- ordered W₀.₅Mo₀.₅Te₂ in P-6m2, hexagonal, In incorporated on the Mo sublattice (In(Mo)), sublattice concentration 1/4: rev-vdW-DF2 lattice constant a 3.550 Å, lattice constant c 14.54 Å, mean distance from the doped site to its 6 nearest neighbours 2.959 Å, change in volume per atom 4.117 %
- InScGaAlO6 in R3: DFT-PBEsol lattice constant a 5.127 Å, lattice constant c 13.95 Å
- GaAl5As6 in Pmm2, Se substituting for As (site 3 of 4), 16.7% Se: DFT-PBE lattice constant a 4.083 Å, lattice constant b 12.37 Å, lattice constant c 5.722 Å, mean distance from the doped site to its 4 nearest neighbours 2.575 Å, change in volume per atom 2.074 %
- Ga3Al2N5 in Cm, O substituting for N (site 4 of 5), 20% O: DFT-PBEsol lattice constant a 10.52 Å, lattice constant b 3.129 Å, lattice constant c 8.096 Å, mean distance from the doped site to its 4 nearest neighbours 2.065 Å, change in volume per atom 4.109 %
- NiCuAl₂ in P4/mmm, tetragonal: DFT-PBEsol lattice constant a 2.894 Å, lattice constant c 5.884 Å, density 5.936 g/cm³, mean distance to the nearest neighbour 2.502 Å, shortest distance between two atoms 2.482 Å
- ordered Sc₀.₈Al₀.₂N in Immm, orthorhombic, Ge incorporated on the N sublattice (Ge(N)) (site 3 of 3), 10% Ge doping: DFT-PBEsol lattice constant a 3.288 Å, lattice constant b 4.408 Å, lattice constant c 16.46 Å, mean distance from the doped site to its 6 nearest neighbours 2.560 Å, change in volume per atom 11.78 %
- FeNiB₂ in Pmc2₁, orthorhombic: DFT-PBE lattice constant a 3.052 Å, lattice constant b 3.936 Å, lattice constant c 5.261 Å
- ordered Hf₀.₂₅Ti₀.₇₅Si₂ in Amm2, orthorhombic: DFT-PBE lattice constant a 7.196 Å, lattice constant b 3.585 Å, lattice constant c 13.84 Å
- CrSi2-type HfSn₂, Ti incorporated on the Hf sublattice (Ti(Hf)), 11.1% Ti doping: DFT-r2SCAN lattice constant a 5.490 Å, lattice constant c 7.628 Å, mean distance from the doped site to its 10 nearest neighbours 3.071 Å, change in volume per atom -0.779 %
- Co2Zn11 in I-43m, Ni substituting for Zn (site 1 of 3), 1 in 22: DFT-PBEsol lattice constant a 8.753 Å, mean distance from the doped site to its 13 nearest neighbours 2.634 Å, change in volume per atom -1.171 %
- MoSSe in Cm, monoclinic, Br incorporated on the S sublattice (Br(S)) (site 1 of 4), 12.5% Br doping: PBE+D3(BJ) lattice constant a 25.61 Å, lattice constant b 3.220 Å, lattice constant c 5.574 Å, mean distance from the doped site to its 3 nearest neighbours 2.642 Å, change in volume per atom 1.146 %
- ordered Si₀.₅Ge₀.₁₂₅Sn₀.₃₇₅ in R3m, rhombohedral: DFT-PBEsol lattice constant a 4.163 Å, lattice constant c 40.83 Å
- CuPt-ordered InAs₀.₅Sb₀.₅, Te incorporated on the Sb sublattice (Te(Sb)), sublattice concentration 1/7: DFT-r2SCAN lattice constant a 4.509 Å, lattice constant c 21.97 Å, mean distance from the doped site to its 4 nearest neighbours 2.924 Å, change in volume per atom 1.214 %
- In6Al12CN17 in Cm: DFT-r2SCAN lattice constant a 12.06 Å, lattice constant b 9.648 Å, lattice constant c 7.778 Å
- GaAlNAs in Pmc2₁, orthorhombic: DFT-PBE lattice constant a 3.567 Å, lattice constant b 6.263 Å, lattice constant c 5.878 Å
- B1 lutetium nitride: DFT-PBEsol lattice constant a 4.699 Å, density 12.10 g/cm³, mean distance to the nearest neighbour 2.349 Å, shortest distance between two atoms 2.349 Å [expt.: a = 4.756 Å (rock salt), density 11.592 g/cm³ (X-ray)]